crystal  space group  system  functional  remark  result  measured
KFeO3  R3  -  MACE-MPA-0+D3(BJ) (machine-learned potential)  -  bulk modulus B0 51 GPa  -
NaPbCl3  Pm  -  r2SCAN meta-GGA  -  electron effective mass 0.74 mₑ  -
Y2ScGa6  P6/mmm  -  DFT-LDA  -  density of states N(E) averaged over approximately EF ± 0.2 eV 0.455 states/eV per atom  -
SiGeS2Se2  P1  -  DFT (PBEsol)  -  volume 24.5 Å^3/atom  -
Ca3Sn2PbTe6  C2/m  -  SCAN  -  theoretical bandgap 0.53 eV  -
RuTi3CN  Amm2  -  vdW-DF  -  volume 12.9 Å^3/atom  -
Li2InGaTe4  I-42m  -  MACE-MPA-0 (machine-learned potential)  without LO-TO splitting  highest optical phonon frequency at Γ 337 1/cm  -
Al5PAs3Sb  R3m  -  r2SCAN+D3(BJ)-ATM  -  E_form -0.52 eV/atom  -
Nb5VSn2  P-4m2  -  TM  doubtful: it includes the strain energy of another functional's geometry  E_form -0.26 eV/atom  -
Cd4Hg2STe5  P3m1  -  DFT (PBEsol)  -  bulk modulus B0 43 GPa  -
ordered Zr0.75Ti0.25O2  P-43m  -  HSEsol  -  theoretical bandgap 5.10 eV  -
Cu2Ga2SeTe3  C2  -2.4% biaxial strain in the (001) plane  DFT (PBEsol)  without LO-TO splitting  highest optical phonon frequency at Γ 234 1/cm  -
Sn2Ge2Te5Se3  P1  -  OFR2  doubtful: it includes the strain energy of another functional's geometry  E_form -0.12 eV/atom  -
ZnMnP  P4/nmm  -  r2SCAN meta-GGA  -  theoretical bandgap 0.00 eV  -
BeO  P42/mnm  (001) in-plane biaxial strain of +2.4%  DFT (PBEsol)  -  volume 7.4 Å^3/atom  unstrained BeO (P42/mnm): volume 6.97 Å³/atom (diffraction)
Li2ScBO4  I-4  -  DFT (PBEsol)  -  theoretical smallest direct gap 5.255 eV  -
Ti2CuAl9  P-3m1  -  DFT-LDA  -  volume 14.9 Å^3/atom  -
IrRh4Al5  P4/m  -  DFT (PBEsol)  -  E_form -1.06 eV/atom  -
ilmenite-type MgGeO3  R-3  -  PET-OMAD-S (machine-learned potential)  -  volume 9.8 Å^3/atom  volume 9.67 Å³/atom (diffraction)
CaMg3Zn  I4mm  -  r2SCAN meta-GGA  -  E_form -0.06 eV/atom  -
MgTe  R3m  at 2 GPa  r2SCAN meta-GGA  -  softest optical mode frequency at q = 0 (negative if unstable) 33.93 1/cm; lattice thermal conductivity (κxx + κyy + κzz)/3 at room temperature 9.399 W/mK; in-plane (⊥ c) lattice thermal conductivity at room temperature 9.413 W/mK; lattice thermal conductivity in the c direction at room temperature 9.370 W/mK; isotopically pure lattice thermal conductivity κ_pure at room temperature, averaged over x, y and z 9.759 W/mK  -
Sr2HfZr2O8  C2/m  -  HSE06 hybrid DFT  -  ρ 5.554 g/cm^3; average distance from each atom to its closest neighbor 2.130 Å; cell parameter a 11.86 Å; unit-cell edge length b 6.565 Å; length of lattice vector c 5.458 Å; conventional-cell β 110.8 deg  -
InGa3Te3Se  P3m1  +1.5% biaxial strain in the (0001) plane, other dimensions held  r2SCAN+D3(BJ)  -  average distance from each atom to its closest neighbor 2.601 Å; shortest center-to-vertex distance in the Se coordination polyhedron 2.668 Å; longest Se bond length in the first coordination shell 2.668 Å  -
B2AsP  Cm  -  PET-OMAD-S (machine-learned potential)  -  E_form -0.21 eV/atom  -
PdCu2Ag  P4/mmm  on the lattice of PdCu2In  HSE06 hybrid DFT  -  ⟨vF⟩ 11.39 10⁵ m/s  -
Pb2BiNbO6  C2/m  -  MACE-MPA-0 (machine-learned potential)  without LO-TO splitting  highest optical phonon frequency at Γ 676 1/cm  -
Hf2GaN  P63/mmc  -  r2SCAN meta-GGA  -  density of states N(E) averaged over approximately EF ± 0.2 eV 0.279 states/eV per atom  -
CaNi4O8  R-3m  -1.5% uniaxial deformation along [0001], cell otherwise fixed  HSE06 hybrid DFT  -  largest atomic spin magnetic moment 1.732 μ_B; strain energy 1.203 meV atom⁻¹; uniaxial normal stress (compression negative) -2.192 GPa  -
AsOF  P-1  at 2 GPa  PBEsol+D3  -  volume 13.3 Å^3/atom  -
Co2B  I4/mcm  -  WC  -  theoretical bandgap 0.00 eV  band gap 0 eV (a metal, no gap)
CaGa2Se2Te2  Cccm  -  DFT (PBEsol)  doubtful  εs 15.5  -
In4TeSeS2  R3m  -  PET-MAD-S 1.6+D3(BJ) (machine-learned potential)  without LO-TO splitting  highest optical phonon frequency at Γ 273 1/cm  -